Computed values

ZnSr2SeO6 [Fm-3m]; BEEF-vdW; shear modulus (VRH average): 66.81 GPa; VRH-averaged elastic modulus E: 169.2 GPa; C11: 185.3 GPa; C12: 88.52 GPa; C44: 82.94 GPa; largest normal-mode wavenumber at the simulation cell's Brillouin-zone center: 666.1 1/cm
ordered FeNi6Al0.5Ga0.5 [I4/mmm]; MACE-MPA-0 (machine-learned potential); shear modulus (VRH average): 90.76 GPa; VRH-averaged elastic modulus E: 235.1 GPa; largest normal-mode wavenumber at the simulation cell's Brillouin-zone center: 308.7 1/cm; FeNi6Ga–FeNi6Al mixing energy (P4/mmm endmembers as reference): -0.077 meV/atom; polycrystalline Poisson's ratio ν (Hill average): 0.295; longitudinal acoustic velocity (polycrystalline average): 6.096 km/s
Pt6AuCu5 intermetallic [Immm]; MACE-MPA-0 (machine-learned potential); shear modulus (VRH average): 55.44 GPa; VRH-averaged elastic modulus E: 150.2 GPa; polycrystalline Poisson's ratio ν (Hill average): 0.355; longitudinal acoustic velocity (polycrystalline average): 3.897 km/s; transverse acoustic velocity vT in polycrystalline form: 1.848 km/s; Debye temperature derived from elastic moduli: 254.6 K
Hf9TaNb2O3 (hafnium tantalum niobium oxide) [P-3m1]; SevenNet-l3i5 (machine-learned potential); shear modulus (VRH average): 37.24 GPa; VRH-averaged elastic modulus E: 102.6 GPa; largest normal-mode wavenumber at the simulation cell's Brillouin-zone center: 349.0 1/cm; polycrystalline Poisson's ratio ν (Hill average): 0.378; longitudinal acoustic velocity (polycrystalline average): 3.836 km/s; transverse acoustic velocity vT in polycrystalline form: 1.700 km/s
Co8Au [I4/mmm]; EAM (force field); shear modulus (VRH average): 54.39 GPa; VRH-averaged elastic modulus E: 147.8 GPa; C11: 271.4 GPa; C12: 95.86 GPa; C13: 154.7 GPa; C33: 209.3 GPa
beryllium selenide (BeSe) [P-3m1]; PET-OMat-S+D3(BJ) (machine-learned potential); shear modulus (VRH average): 22.97 GPa; VRH-averaged elastic modulus E: 57.55 GPa; C11: 144.2 GPa; C12: 41.56 GPa; C13: 5.52 GPa; C33: 38.61 GPa
GeSi8C [Cm]; MACE-MPA-0 (machine-learned potential); shear modulus (VRH average): 40.99 GPa; VRH-averaged elastic modulus E: 103.6 GPa; polycrystalline Poisson's ratio ν (Hill average): 0.263; empirically estimated Vickers hardness: 6.190 GPa
Ga5Sb2AsSe3 [Pmm2]; hybrid DFT (HSE06); shear modulus (VRH average): 23.73 GPa; VRH-averaged elastic modulus E: 59.29 GPa; Ga5As3Se3–Ga5Sb3Se3 mixing energy (Pmm2 endmembers as reference): 9.432 meV/atom; polycrystalline Poisson's ratio ν (Hill average): 0.249; longitudinal acoustic velocity (polycrystalline average): 3.758 km/s; transverse acoustic velocity vT in polycrystalline form: 2.172 km/s
Cu3Ag4AuAl intermetallic [Cm]; PET-OMat-S (machine-learned potential); shear modulus (VRH average): 25.42 GPa; VRH-averaged elastic modulus E: 70.70 GPa; largest normal-mode wavenumber at the simulation cell's Brillouin-zone center: 227.1 1/cm; Ag4Au4Al–Cu4Ag4Al mixing energy (Cm endmembers as reference): -4.182 meV/atom; polycrystalline Poisson's ratio ν (Hill average): 0.390; longitudinal acoustic velocity (polycrystalline average): 3.749 km/s
Na2Li2SrP2 (sodium lithium strontium phosphide) [R-3m]; DFT (PBEsol); shear modulus (VRH average): 29.58 GPa; VRH-averaged elastic modulus E: 70.12 GPa; C11: 87.71 GPa; C12: 18.14 GPa; C13: 17.58 GPa
ordered ZnSn0.5Ge0.5S3 [R3]; PET-MAD-S 1.6+D3(BJ) (machine-learned potential); shear modulus (VRH average): 16.41 GPa; VRH-averaged elastic modulus E: 44.21 GPa; largest normal-mode wavenumber at the simulation cell's Brillouin-zone center: 377.5 1/cm; ZnGeS3–ZnSnS3 mixing energy (R-3 endmembers as reference): 7.161 meV/atom; polycrystalline Poisson's ratio ν (Hill average): 0.347
Y2NiF8 (yttrium nickel fluoride) [C2/m]; PET-OMat-S (machine-learned potential); shear modulus (VRH average): 36.83 GPa; VRH-averaged elastic modulus E: 95.92 GPa; polycrystalline Poisson's ratio ν (Hill average): 0.302; longitudinal acoustic velocity (polycrystalline average): 5.457 km/s; transverse acoustic velocity vT in polycrystalline form: 2.905 km/s; Debye temperature derived from elastic moduli: 406.4 K
Ga3PtAg12 intermetallic [Im-3m]; PET-MAD-S 1.6 (machine-learned potential); shear modulus (VRH average): 21.62 GPa; VRH-averaged elastic modulus E: 59.55 GPa; largest normal-mode wavenumber at the simulation cell's Brillouin-zone center: 157.8 1/cm; PtAg3–GaAg3 mixing energy (Pm-3m endmembers as reference): 3.927 meV/atom; polycrystalline Poisson's ratio ν (Hill average): 0.377; longitudinal acoustic velocity (polycrystalline average): 3.245 km/s
Ru2Co3Ni5Ag6 [P1]; PET-OMat-S (machine-learned potential); shear modulus (VRH average): 49.34 GPa; VRH-averaged elastic modulus E: 132.4 GPa; largest normal-mode wavenumber at the simulation cell's Brillouin-zone center: 264.7 1/cm; RuCo4Ag3–RuNi4Ag3 mixing energy (Cm endmembers as reference): 0.780 meV/atom; polycrystalline Poisson's ratio ν (Hill average): 0.341; longitudinal acoustic velocity (polycrystalline average): 4.547 km/s
Y5Pd4In intermetallic [P4/mmm]; MACE-MPA-0 (machine-learned potential); shear modulus (VRH average): 29.59 GPa; VRH-averaged elastic modulus E: 78.23 GPa; C11: 113.4 GPa; C12: 50.68 GPa; C13: 56.33 GPa; C33: 104.8 GPa
body-centered cubic sodium; PET-OMat-S (machine-learned potential); shear modulus (VRH average): 2.63 GPa; VRH-averaged elastic modulus E: 7.10 GPa; C11: 8.94 GPa; C12: 7.43 GPa; C44: 5.63 GPa; polycrystalline Poisson's ratio ν (Hill average): 0.351 [observed: shear modulus 2.53 GPa, Young's modulus 3.9 GPa (polycrystal, 295 K, nanoindentation), C11 7.39 GPa (bcc, single crystal), C12 6.33 GPa (single crystal, 298 K), C44 4.2 GPa (bcc), Poisson's ratio 0.342 (bcc)]
Ta12Os3Ru [I4/mmm]; PET-OMat-S (machine-learned potential); shear modulus (VRH average): 93.13 GPa; VRH-averaged elastic modulus E: 246.1 GPa; largest normal-mode wavenumber at the simulation cell's Brillouin-zone center: 192.6 1/cm; Ta3Ru–Ta3Os mixing energy (P4/mmm endmembers as reference): -0.785 meV/atom; polycrystalline Poisson's ratio ν (Hill average): 0.321; longitudinal acoustic velocity (polycrystalline average): 4.537 km/s
ordered Zr4Zn0.5Cd1.5O [P1]; SevenNet-0 (machine-learned potential) (remark: doubtful: it relaxed to a cell whose proportions differ from the given one's by over 8%); shear modulus (VRH average): 33.56 GPa; VRH-averaged elastic modulus E: 87.36 GPa; largest normal-mode wavenumber at the simulation cell's Brillouin-zone center: 398.6 1/cm; Zr4Zn2O–Zr4Cd2O mixing energy (C2/m endmembers as reference): 15.10 meV/atom; polycrystalline Poisson's ratio ν (Hill average): 0.302; longitudinal acoustic velocity (polycrystalline average): 4.102 km/s
potassium manganese chloride (KMnCl3) [P2_1/m]; DFT (PBEsol) (remark: not the ground state); shear modulus (VRH average): 5.18 GPa; VRH-averaged elastic modulus E: 13.70 GPa; largest atomic spin magnetic moment: 4.284 μB; polycrystalline Poisson's ratio ν (Hill average): 0.322; longitudinal acoustic velocity (polycrystalline average): 2.999 km/s; transverse acoustic velocity vT in polycrystalline form: 1.537 km/s [observed: KMnCl3 (α, Pnma): ordered moment 4.6 μB (for Mn)]
InSbTe2 [R3m]; DFT (r2SCAN); shear modulus (VRH average): 11.75 GPa; VRH-averaged elastic modulus E: 29.94 GPa; C11: 48.40 GPa; C12: 18.17 GPa; C13: 12.52 GPa
Ag2ScYSr2S2Se4 [C2/m]; PET-OMat-S (machine-learned potential); shear modulus (VRH average): 26.38 GPa; VRH-averaged elastic modulus E: 67.29 GPa; largest normal-mode wavenumber at the simulation cell's Brillouin-zone center: 257.9 1/cm; SrYAgSSe2–SrScAgSSe2 mixing energy (Cmcm endmembers as reference): 1.193 meV/atom; polycrystalline Poisson's ratio ν (Hill average): 0.275; longitudinal acoustic velocity (polycrystalline average): 4.045 km/s
Rb2NaHgF6 (rubidium sodium mercury fluoride) [I4/m]; PET-MAD-S 1.6 (machine-learned potential); shear modulus (VRH average): 17.45 GPa; VRH-averaged elastic modulus E: 45.94 GPa; C11: 64.20 GPa; C12: 32.25 GPa; C13: 27.61 GPa; C33: 71.05 GPa
La6SbBiAs4 [C2]; PET-OMAD-S (machine-learned potential); shear modulus (VRH average): 21.55 GPa; VRH-averaged elastic modulus E: 57.82 GPa; largest normal-mode wavenumber at the simulation cell's Brillouin-zone center: 156.9 1/cm; La6SbBi5–La6SbAs5 mixing energy (C2/m endmembers as reference): 8.386 meV/atom; polycrystalline Poisson's ratio ν (Hill average): 0.342; longitudinal acoustic velocity (polycrystalline average): 3.694 km/s
SnHgAgCuS2Se2 [P1]; PET-OMAD-S (machine-learned potential); shear modulus (VRH average): 16.57 GPa; VRH-averaged elastic modulus E: 45.32 GPa; largest normal-mode wavenumber at the simulation cell's Brillouin-zone center: 314.7 1/cm; Cu2HgSnS2Se2–Ag2HgSnS2Se2 mixing energy (P1 endmembers as reference): 4.435 meV/atom; polycrystalline Poisson's ratio ν (Hill average): 0.367; longitudinal acoustic velocity (polycrystalline average): 3.567 km/s